PBEsol gives Al$_{2}$GaInSb$_{4}$ (#25) a volume of 30.4 A^3/atom. AM05 predicts that Co$_{2}$MoB$_{4}$ (#71) has a volume of 8.0 A^3/atom. Experimentally, Co2MoB4 (Immm) has a volume of 8.34 Å³/atom (diffraction).